At the DFT (LDA) level, Pb2RuTaO6 (space group P4/mmm) (-1% uniaxial strain along [001]) shows a magnetic moment of 0.08 μB/atom.

According to MACE-MPA-0 (machine-learned potential), SrAl2ZrO6 (space group No. 44) has a lowest optical phonon at the zone centre (negative if imaginary) of -187.8 cm⁻¹.

According to DFT-PBE, antiperovskite MgCo3C has a density of 6.627 g/cm³, a mean distance to the nearest neighbour of 2.039 Å, a lattice constant a of 3.766 Å and a mean distance from the Mg site to its 12 nearest neighbours of 2.663 Å. As measured, it has a = 3.802 Å (powder X-ray diffraction).

According to DFT-PBEsol, CoPt2Ni (space group Pmmm) (+1.5% biaxial strain in the (100) plane) has a density of states within about 0.2 eV of the Fermi level of 1.179 states/eV per atom, a mean Fermi velocity of 3.132 10⁵ m/s, a spin polarisation near the Fermi level of -51.33 %, a largest spin moment on one atom of 1.912 μB, an energy relative to the unstrained cell of 8.307 meV/atom and a mean in-plane stress, positive in tension of 6.845 GPa.

According to PET-MAD-S 1.6 (machine-learned potential), MgCd2Zn3O6 (space group No. 21) (+1% equibiaxial strain in (010)) has a volume of 13.2 Å³/atom.

At the vdW-DF-cx level, CaCl2-type CaBr2 (space group Pnnm) shows a lowest optical phonon at the zone centre (negative if imaginary) of 42.75 cm⁻¹.

At the DFT-PBEsol level, PbGeSSe (space group No. 26) shows a volume of 23.5 Å³/atom.

According to DFT-PBEsol, Hg3STe2 (space group P3m1) has a bulk modulus of 44 GPa.